{"formula": "tetragonal TbBiO2Cl2", "sg": "P4mm, no. 99", "xc": "r²SCAN+rVV10", "E_form [eV atom⁻¹]": -2.53}
{"formula": "triclinic Mn3MoS6", "sg": "P-1, no. 2", "xc": "r2SCAN meta-GGA", "E_form [eV atom⁻¹]": -0.82}
{"formula": "triclinic NiSc24Se24S23", "sg": "P1, no. 1", "xc": "r2SCAN meta-GGA", "E_form [eV atom⁻¹]": -1.66}
{"formula": "spinel zinc rhodium oxide", "xc": "HSE06 hybrid DFT", "E_form [eV atom⁻¹]": -1.16}
{"formula": "WC-type ZrSe", "sg": "P-6m2, no. 187", "xc": "r2SCAN meta-GGA", "E_form [eV atom⁻¹]": -1.55}
{"formula": "Ti3Sn2", "sg": "P4/mbm", "case": "no spin", "xc": "r2SCAN meta-GGA", "E_form [eV atom⁻¹]": -0.26}
{"formula": "tetragonal AgAlSiSe4", "sg": "I-4, no. 82", "xc": "r²SCAN+rVV10", "E_form [eV atom⁻¹]": -0.62}
{"formula": "orthorhombic ZnAu2AlF7", "sg": "Imma, no. 74", "xc": "r2SCAN meta-GGA", "E_form [eV atom⁻¹]": -2.21}
{"formula": "CaGa2O4", "sg": "P21/c", "xc": "r2SCAN meta-GGA", "E_form [eV atom⁻¹]": -2.46}
{"formula": "hexagonal PtCd2In", "sg": "P63/mmc, no. 194", "xc": "r²SCAN+rVV10", "E_form [eV atom⁻¹]": -0.36}
{"formula": "rhombohedral perovskite potassium niobate", "xc": "r²SCAN+rVV10", "E_form [eV atom⁻¹]": -2.83, "experimental value": "KNbO3 (orthorhombic perovskite, Amm2): formation enthalpy -1336 kJ/mol (powder, 298 K, oxide melt solution calorimetry with thermochemical cycle)"}
{"formula": "orthorhombic thallium(I) orthovanadate", "sg": "Imm2, no. 44", "xc": "r²SCAN+rVV10", "E_form [eV atom⁻¹]": -1.69}